Computed values

At the GGA-PBEsol level, LiClF6 [R-3] shows a threshold energy for strong absorption (10 per micrometer) of 3.135 eV, a reflectance R at λ = 589 nm of 12.30 %, an index of refraction at 589 nm of 2.080, an extinction coefficient at 589 nm of 0.000, an index of refraction at 193 nm of 3.122 and an extinction coefficient at 193 nm of 1.115.

According to r²SCAN, orthorhombic CuO2Sr (under uniaxial strain of +1% in the [010] direction) has a calculated VBM–CBM gap of 0.00 eV. Experimentally, CuO2Sr (Cmcm) has an optical gap of 1.42 eV (roughly, for light polarised along the Cu–O chains, at 300 K, by optical absorption and photoreflectance, on a single crystal).

According to SevenNet-l3i5 (machine-learned potential), tetragonal intermetallic Rh2CuAl3 [#123] has a formation energy of -0.85 eV per atom.

At the r²SCAN level, orthorhombic intermetallic TaV4Mo [#65] shows a ΘD (elastic) of 345.2 K.

At the r²SCAN level, tetragonal intermetallic Pd5AuBi [#123] shows a V/N of 17.7 Å³/atom.

At the r²SCAN level, monoclinic BrMnS2Sb [#12] (ε_biax = -2% in the (001) plane) shows a unit cell dimension a of 12.46 Å, a lattice parameter b of 3.770 Å, a c of 9.788 Å, a D_calc of 4.632 g/cm³, a mean nearest-neighbour distance of 2.550 Å and a min. Sb–1NN distance of 2.492 Å. Experimentally, BrMnS2Sb (C2/m) has a = 12.669, b = 3.851, c = 9.585 Å (diffraction, on the paper's own axes).

At the GGA-PBEsol level, C8H28F10N4O2Ti2 [P21/c] (remark: not the ground state) shows a maximum spin magnetic moment on a single atom of 0.681 μ_B.

At the r²SCAN level, orthorhombic HfO4Si [#65] (ε_biax = -2.4% in the (010) plane) shows a V/N of 9.6 Å³/atom. In the lab, unstrained HfO4Si (I41/amd) shows a volume of 10.73 Å³/atom (diffraction).

At the BEEF-vdW level, tetragonal Ba2AuAg3Ge4 (barium gold silver germanide) [#115] shows a V/N of 24.3 Å³/atom.

According to HISS+SOC, L12 ScIr3 [Pm-3m] (at 2 GPa) has a calculated VBM–CBM gap of 0.00 eV.

According to r²SCAN, tetragonal CuGa4AlTe8 (copper gallium aluminum telluride) [#111] (under uniaxial strain of -3% in the [001] direction) has a calculated VBM–CBM gap of 0.55 eV.

According to GGA-PBEsol, cubic intermetallic PtCu3 [#221] has a unit cell dimension a of 3.668 Å, a D_calc of 12.97 g/cm³ and a mean nearest-neighbour distance of 2.594 Å. Experiment gives PtCu3 (Pm-3m) a = 3.68 Å (cP4).

According to HSE, AlAgMo2O8 [P-3m1] has a calculated VBM–CBM gap of 4.91 eV.

At the SevenNet-0 (machine-learned potential) level, rhombohedral intermetallic Ca2FeRh3 [#166] (remark: not the ground state) shows a modulus of rigidity (Hill average) of 27.30 GPa, an aggregate Young's modulus Y (VRH) of 74.50 GPa, a stiffness matrix element C11 of 138.1 GPa, a stiffness matrix element C12 of 75.50 GPa, a stiffness matrix element C13 of 62.32 GPa and a stiffness matrix element C33 of 148.6 GPa.

At the HSE level, monoclinic Na2TlFeO4 (sodium thallium iron oxide) [#10] shows a calculated VBM–CBM gap of 2.56 eV.

According to HSE06+D3, monoclinic C2HgN2Se2 [#12] (at 2 GPa) has a calculated minimum direct band gap of 3.022 eV and a hole effective mass (harmonic mean over directions) of 0.873 m0.

According to SevenNet-0 (machine-learned potential), orthorhombic KLaTi2O6 (potassium lanthanum titanium oxide) [#38] has a V/N of 12.3 Å³/atom.

At the HSE06@PBE level, orthorhombic Mg4SSe2Te [#25] (at 2 GPa) shows a calculated minimum direct band gap of 2.858 eV.

According to EAM (force field), cubic intermetallic Mg2Ni [#225] has a bulk modulus B0 of 45 GPa.

According to mBEEF, tetragonal BiOSbZn [#129] (at the lattice parameters of YZnSbO) has a calculated VBM–CBM gap of 0.00 eV.

According to optPBE-vdW, YCoZn4 [F-43m] (at 2.5 GPa) (remark: doubtful: the gap is so narrow that the bands may be inverted) has a conduction-band effective mass of 0.88 m0.

At the vdW-DF-C09 level, monoclinic HfZrTaSe6 (hafnium zirconium tantalum selenide) [#8] (remark: doubtful: it includes the strain energy of another functional's geometry) shows a formation energy of -1.18 eV per atom.

At the WC level, rhombohedral CaCdO6TeZn [#146] shows a calculated minimum direct band gap of 1.923 eV.

According to GGA-PBEsol, tetragonal Sc2Rh4Ag2B (scandium rhodium silver boride) [#139] has a stiffness matrix element C33 of 264.7 GPa, a stiffness matrix element C44 of 61.55 GPa, an isotropic Poisson ratio (VRH) of 0.329, a polycrystalline longitudinal sound velocity of 5.421 km s⁻¹, a transverse sound velocity vt of the polycrystalline aggregate of 2.739 km s⁻¹ and a ΘD (elastic) of 374.5 K.

According to BEEF-vdW, MnCr2SnO6 [R3] has a maximum spin magnetic moment on a single atom of 4.404 μ_B.

At the BEEF-vdW level, orthorhombic W3TaB4 (tungsten tantalum boride) [#38] shows a density of states within about 0.2 eV of the Fermi energy of 0.334 states/eV per atom.

According to rVV10, monoclinic Nb2Re2S7Te [#6] has a bulk modulus B0 of 53 GPa.

At the GGA-PBEsol level, tetragonal RbCuMnTe2 (rubidium copper manganese telluride) [#119] (under uniaxial strain of -1.2% in the [001] direction) shows a maximum spin magnetic moment on a single atom of 4.074 μ_B, a ΔE vs. the undeformed cell of 0.410 meV/atom and a uniaxial stress (tension positive) of -0.359 GPa.

At the r2SCAN+D3(BJ) level, C10H3Br2Cl2IN2 [P1] (at 1 GPa) (remark: doubtful) shows a hole effective mass (harmonic mean over directions) of 7.110 m0.

According to GGA-PBEsol, tetragonal intermetallic Ti2Pd5Cu [#139] (at the lattice parameters of Mn2Pd5Cu) has a total magnetic moment per atom of 0.11 Bohr magnetons per atom.

At the r2SCAN+rVV10 level, monoclinic I6Pb5Te2 [#12] shows a V/N of 39.1 Å³/atom.

According to r2SCAN+rVV10, trigonal Ge2Ir7Si2 [#156] (remark: doubtful: it includes the strain energy of another functional's geometry) has a formation energy of -0.14 eV per atom.